Simulation summary

crystal	symmetry	case	experiment	functional	remark	result
wurtzite Al₀.₇₅Sc₀.₂₅N doped with 8.33% La on the cation sites	-	(0001) film at -3% biaxial strain, one quasi-random Al32Sc12La4N48 cell	-	DFT-LDA	not checked against measurements	lattice constant a 3.173 Å; lattice constant c 5.187 Å
wurtzite AlN with Ca on 16.7% of the cation sites and Si on 16.7% of the cation sites	-	(0001) film at -3% biaxial strain, one quasi-random Al32Ca8Si8N48 cell	-	r2SCAN+rVV10	not checked against measurements	lattice constant a 3.085 Å; lattice constant c 5.179 Å
wurtzite GaN alloyed with Zn and Zr at 16.7% and 16.7% of the cation sites, respectively	-	(0001) film at 0% biaxial strain, one quasi-random Ga32Zn8Zr8N48 cell	-	r2SCAN meta-GGA	not checked against measurements	lattice constant a 3.274 Å; lattice constant c 5.228 Å
layered hexagonal (held flat) AlN with Sc on 41.7% of the cation sites	-	clamped to the wurtzite phase's (0001) plane at +3% biaxial strain, one quasi-random Al28Sc20N48 cell	-	DFT (PBEsol)	not checked against measurements	lattice constant a 3.418 Å; lattice constant c 4.343 Å
h-BN-like AlN with 33.3% Gd substitution on the cation sublattice, layers constrained to be planar	-	clamped to the wurtzite phase's (0001) plane at -2% biaxial strain, one quasi-random Al32Gd16N48 cell	-	DFT (PBEsol)	not checked against measurements	lattice constant a 3.287 Å; lattice constant c 5.313 Å
polar orthorhombic (Pca21) Hf0.5Zr0.5O2 with Al on 6.25% of the cation sites, Ga on 6.25% of the cation sites and compensating vacancies on 3.12% of the O sites	-	stress-free, one quasi-random Hf14Zr14Al2Ga2O62 cell	-	DFT (PBEsol)	not checked against measurements; the polar phase is strongly distorted	lattice constant a 5.240 Å; lattice constant b 5.006 Å; lattice constant c 5.047 Å
SrCu₂As₂	I4/mmm, tetragonal	-	a = 4.272, c = 10.2 Å (ThCr2Si2-type tetragonal, 300 K, powder XRD)	r2SCAN meta-GGA	-	lattice constant a 4.173 Å; lattice constant c 10.897 Å
wurtzite Al₀.₆₇Sc₀.₃₃N alloyed with Mg and Hf at 2.08% and 2.08% of the cation sites, respectively	-	stress-free, one quasi-random Al30Sc16HfMgN48 cell	-	r2SCAN+rVV10	not checked against measurements	lattice constant a 3.280 Å; lattice constant c 4.993 Å
CaHg2	P6/mmm	-	a = 4.887, c = 3.573 Å (cell quoted from ICSD entry 58901)	r2SCAN meta-GGA	-	lattice constant a 4.939 Å; lattice constant c 3.581 Å
perovskite CaZrO3	-	(111) film at 0% biaxial strain, space group P21/c, pseudocubic axes a ≤ b ≤ c	-	r2SCAN+rVV10	not checked against measurements	lattice constant a 3.979 Å; lattice constant b 4.024 Å; lattice constant c 4.024 Å; volume per formula unit 64.43 Å³; mean bond angle at the anions that join octahedra 145.3 degrees; largest deviation of a cell angle from 90° 0.7 degrees
layered hexagonal (held flat) Al0.75Sc0.25N with Y on 16.7% of the cation sites	-	stress-free, one quasi-random Al28Sc12Y8N48 cell	-	r2SCAN meta-GGA	not checked against measurements	lattice constant a 3.514 Å; lattice constant c 4.448 Å
Pt₂CuIn	P4/mmm, tetragonal	-	-	DFT (PBEsol)	-	lattice constant a 4.009 Å; lattice constant c 3.775 Å
layered hexagonal polymorph of Al₀.₇₅Sc₀.₂₅N (kept unbuckled) with calcium on 6.25% of the metal sites and 2.08% of the nitrogen sites vacant for charge balance	-	stress-free, one quasi-random Al33Sc12Ca3N47 cell	-	r2SCAN meta-GGA	not checked against measurements	lattice constant a 3.446 Å; lattice constant c 4.305 Å
polar orthorhombic (Pca21) HfO2 with La on 3.12% of the cation sites and F on 1.56% of the anion sites	-	stress-free, one quasi-random Hf31LaO63F cell	-	DFT-LDA	not checked against measurements	lattice constant a 5.195 Å; lattice constant b 5.002 Å; lattice constant c 5.020 Å
superlattice of alternating (001) layers of anatase TiO₂ and SiO₂	-	2 and 2 cation planes in turn, stress-free, space group P21/m, the ideal anatase cell's axes a ≤ b	-	DFT-LDA	not checked against measurements	lattice constant a 3.507 Å; lattice constant b 3.567 Å; lattice constant c 9.280 Å; volume per formula unit 28.94 Å³; largest deviation of a cell angle from 90° 4.3 degrees
wurtzite GaN doped with 50% In on the cation sites	-	stress-free, one quasi-random Ga24In24N48 cell	-	r2SCAN+rVV10	not checked against measurements	lattice constant a 3.356 Å; lattice constant c 5.433 Å
Ca/V co-doped zinc-blende AlN (8.33% Ca and 4.17% V, as fractions of cation sites)	-	stress-free, one quasi-random Al42Ca4V2N48 cell	-	r2SCAN meta-GGA	not checked against measurements	lattice constant a 4.446 Å
wurtzite-type GaN substituted with magnesium on 18.8% of the cation sites and compensating nitrogen vacancies on 6.25% of the nitrogen sites	-	stress-free, one quasi-random Ga39Mg9N45 cell	-	r2SCAN meta-GGA	not checked against measurements	lattice constant a 3.243 Å; lattice constant c 5.227 Å
h-BN-like GaN with 33.3% Sc substitution on the cation sublattice, layers constrained to be planar	-	clamped to the wurtzite phase's (0001) plane at +2% biaxial strain, one quasi-random Ga32Sc16N48 cell	-	r2SCAN meta-GGA	not checked against measurements	lattice constant a 3.371 Å; lattice constant c 4.719 Å
polar orthorhombic (Pca21) ZrO2 with Ca on 3.12% of the cation sites and compensating vacancies on 1.56% of the O sites	-	(111) film at +1% biaxial strain, one quasi-random Zr31CaO63 cell	-	DFT (PBEsol)	not checked against measurements	lattice constant a 5.281 Å; lattice constant b 5.076 Å; lattice constant c 5.104 Å
polar orthorhombic HfO₂ (space group 29) with a cation-site Ce fraction of 37.5%	-	stress-free, one quasi-random Hf20Ce12O64 cell	-	r2SCAN meta-GGA	the polar phase is strongly distorted	lattice constant a 5.362 Å; lattice constant b 5.206 Å; lattice constant c 5.228 Å
Hf₀.₅Zr₀.₅O₂ (polar orthorhombic, Pca2_1) with Y on 6.25% of cation sites and O-site vacancies of which 1.56% of O sites are compensating and 3.12% uncompensated	-	stress-free, one quasi-random Hf15Zr15Y2O61 cell	-	DFT (PBEsol)	not checked against measurements	lattice constant a 5.251 Å; lattice constant b 5.047 Å; lattice constant c 5.069 Å
zinc blende Zn0.67Mg0.33O with uncompensated vacancies on 2.08% of the O sites	-	stress-free, one quasi-random Zn32Mg16O47 cell	-	DFT (PBEsol)	not checked against measurements	lattice constant a 4.538 Å
LaNi2In	Pmma	axes b < a < c	-	r2SCAN meta-GGA	-	lattice constant a 5.267 Å; lattice constant b 4.107 Å; lattice constant c 7.158 Å